Simulation summary

Ba<sub>3</sub>MgTl [Pmc2<sub>1</sub>]
functional: r²SCAN+rVV10
formation energy: -0.2 eV/atom

NiZr<sub>12</sub>Sn<sub>3</sub>O<sub>32</sub> [Fmm2], no spin
functional: r2SCAN
formation energy: -3.1 eV/atom

MgZnSe<sub>2</sub> [Pmn2<sub>1</sub>]
functional: HSEsol
formation energy: -1.1 eV/atom

Fe<sub>4</sub>Ga<sub>13</sub> [C2/m]
functional: r2SCAN
formation energy: 0.0 eV/atom

CrB<sub>2</sub> [Immm], no spin
functional: r2SCAN
formation energy: -0.2 eV/atom
experiment: CrB2 (P6/mmm): formation enthalpy = -119.4 kJ/mol (298 K, solute-solvent drop calorimetry)

Zr2AlGe [P21/m]
functional: r2SCAN
formation energy: -0.8 eV/atom

Ca<sub>2</sub>La<sub>2</sub>MgTi<sub>3</sub>O<sub>12</sub> [P1]
functional: r2SCAN
formation energy: -3.5 eV/atom

Y2Pt3Cu [P63/mmc]
functional: r2SCAN
formation energy: -1.0 eV/atom

HfZr<sub>3</sub>O [Pm-3m]
functional: r2SCAN
formation energy: -1.2 eV/atom

YAlS<sub>3</sub> [Ama2]
functional: r²SCAN+rVV10
formation energy: -1.8 eV/atom

Ba5Cu40P20Cl [I4/m], no spin
functional: r2SCAN
formation energy: -0.3 eV/atom

CeScSi [I4/mmm]
functional: r²SCAN+rVV10
formation energy: -0.6 eV/atom